Simulation summary

RPBE+D3 gives perovskite BaSnO3 a polycrystalline P-wave velocity of 5.958 km s⁻¹, a transverse sound velocity vt of the polycrystalline aggregate of 3.564 km s⁻¹ and a Debye temperature derived from elastic moduli of 478.0 K. In the lab, it shows a longitudinal speed of sound of 6150 m/s (cubic, single crystal, 298 K, flux-grown), a transverse speed of sound of 3.814 km/s (polycrystal, 95% dense, ultrasonic pulse-echo) and a Debye temperature of 522 K (cubic, ceramic, from elastic constants, about 95% dense, ultrasonic pulse-echo).
HSE06@PBE gives a 2D slab of AgP2BiSe6 in No. 148 (1 ML) (remark: doubtful) a conduction band minimum below the vacuum level of 3.7 eV.
MACE-MPA-0 (machine-learned potential) predicts that ScCrC2 in No. 194 has a volume per atom of 10 A^3/atom.
PET-OMAD-S (machine-learned potential) predicts that Ga10AlSbP12 in No. 1 has a transverse sound velocity vt of the polycrystalline aggregate of 2.588 km s⁻¹ and a Debye temperature derived from elastic moduli of 314.7 K.
DFT-PBEsol gives Cu4SiGeO8 in I-4m2 an enthalpy of formation of -1.2 eV/atom.
DFT-PBEsol gives a neutral vacancy on the Pt sublattice (V_{Pt}) in cooperite (PtS) (biaxial ε∥ = -1% on (001), 32 atoms/cell) a total spin moment per cell of 0.075 Bohr magnetons and a max. atomic spin moment ms of 0.006 Bohr magnetons.
r2SCAN+D3(BJ) gives Sn-site Al (Al_{Sn}) (site 4 of 4) in ordered SnS1.75Te0.25 in No. 156 (doped with 25% aluminum) a unit cell dimension a of 3.664 angstrom, a c of 23.28 angstrom, a mean distance between the dopant and its 6 nearest neighbours of 2.430 angstrom and a relative change in mean atomic volume of -6.282 %.
DFT-PBEsol predicts that Ti3Sn in Cmcm has a volume per atom of 17 A^3/atom.
PET-OMAD-S (machine-learned potential) gives the (110) surface of Pb4CdTe5 in No. 87 (d_slab = 14.2 Å) a surface formation energy of 0.3 J m-2.
DFT-PBEsol predicts that the (11-20) surface of CdZnSeTe in No. 156 (d_slab = 8.7 Å) has a conduction band minimum below the vacuum level of 4.1 eV.
PBE+D3(BJ) predicts that a (110)-oriented slab of Ge2N2O (~9 Å thick, outermost N replaced by Sb) has a VBM depth below vacuum of 4.8 eV.
PBE+D3(BJ) gives the (010) surface of Al2O3 in No. 58 (d_slab = 9.7 Å) a VBM depth below vacuum of 7.4 eV.
PET-OMAD-S (machine-learned potential) predicts that chalcopyrite CuInSe2 has a volume per atom of 24 A^3/atom. In experiments on it, the volume is 24.26 Å³/atom (diffraction).
DFT-PBEsol predicts that CaBAs in No. 12 has a density of states within about 0.2 eV of the Fermi energy of 0.719 states/eV per atom.
DFT (LDA) predicts that the (11-20) surface of RbScO2 in No. 166 (d_slab = 6.4 Å) has a conduction band minimum below the vacuum level of 1.4 eV.
DFT-PBEsol predicts that a neutral N vacancy (next to 6 Ti) in Zr2Ti2CN3 in R3m (32-atom cell, from the pure elements) has a formation energy E_f of 2.7 eV.
PBE+D3(BJ) predicts that the (11-20) surface of ordered Sn0.75Si0.25 in No. 156 (H-passivated thin film, t = 8.8 Å) has a VBM depth below vacuum of 4.7 eV.
PBE+D3(BJ) predicts that Cl substituting for S in NbWS2Se2 in P-6m2 (1 in 8) has a unit cell dimension a of 3.275 angstrom, a c of 12.30 angstrom, a mean distance between the dopant and its 3 nearest neighbours of 2.505 angstrom and a relative change in mean atomic volume of -0.648 %.
DFT (LDA) gives the (110) surface of rock-salt CaSe in Fm-3m (6.3 Å film) a conduction band minimum below the vacuum level of 3.2 eV. When CaSe (Fm-3m) is measured, the electron affinity is 2.32 eV (temperature dependence of conductivity and thermionic emission).
DFT-PBEsol gives the (010) surface of diaspore (HAlO2) in No. 62 (d_slab = 7.1 Å) a surface formation energy of 1.8 J m-2. Experimentally, HAlO2 (boehmite, Cmcm) has a mean surface energy of 0.5 J/m² (surface enthalpy).
DFT-PBE gives Al-site Pb (Pb_{Al}) (next to 6 Al, 1 Cu and 4 Pt) in PtCuAl3 in No. 164 (1 in every 18 substituted) a unit cell dimension a of 4.273 angstrom, a c of 10.26 angstrom, a mean distance between the dopant and its 11 nearest neighbours of 2.935 angstrom and a relative change in mean atomic volume of 2.790 %.
DFT-PBE predicts that the (001) surface of FeB-type YNi (d_slab = 8.2 Å) has a density of states within about 0.2 eV of the Fermi energy of 0.757 states/eV per atom.
DFT-PBEsol predicts that a neutral vacancy on the H sublattice (V_{H}) (2-fold site) in MgH2 in No. 74 (calculated in a cell of 72 atoms) has a calculated maximum bandgap in the neighbourhood of the Fermi energy of 1.148 eV and a calculated occupied-unoccupied gap of 1.031 eV.
DFT-PBE gives the (11-20) surface of TiMoN2 in P-6m2 (5.7 Å film) a density of states within about 0.2 eV of the Fermi energy of 0.751 states/eV per atom.
WC gives a neutral H interstitial in In7AlN8 in P-42m (32-atom cell) a calculated occupied-unoccupied gap of 0.000 eV.
DFT-PBE predicts that the (010) surface of Zr2CoP in No. 11 (d_slab = 7.3 Å) has a surface formation energy of 1.9 J m-2.
optB88-vdW predicts that a neutral vacancy on the Ge sublattice (V_{Ge}) (next to 2 Ge, 1 Mo, 3 Si and 4 W) in W2Mo2Ge3Si5 in No. 6 (calculated in a cell of 24 atoms) has a density of states within about 0.4 eV of the Fermi energy of 0.399 states/eV per atom.
DFT (r2SCAN) gives I-site S (S_{I}) (site 2 of 2) in Cs2SnBr3I3 in No. 42 (doped with 16.7% sulfur) a total spin moment per cell of 1 Bohr magnetons and a max. atomic spin moment ms of 0.377 Bohr magnetons.
DFT-PBEsol gives the (110) surface of ScTaFe2 in No. 225 (d_slab = 4.3 Å) (remark: doubtful) a calculated Eg of 0.0 eV.
revPBE predicts that the (11-20) surface of CdHgSSe in P3m1 (6.3 Å film) has a conduction band minimum below the vacuum level of 3.9 eV.
DFT (r2SCAN) predicts that the (100) surface of D023 ZrAl3 in No. 139 (d_slab = 4.0 Å) has a density of states within about 0.2 eV of the Fermi energy of 0.593 states/eV per atom.
DFT (r2SCAN) predicts that the (10-10) surface of PdNi2 in P-3m1 (11.4 Å film) has a calculated Eg of 0.0 eV.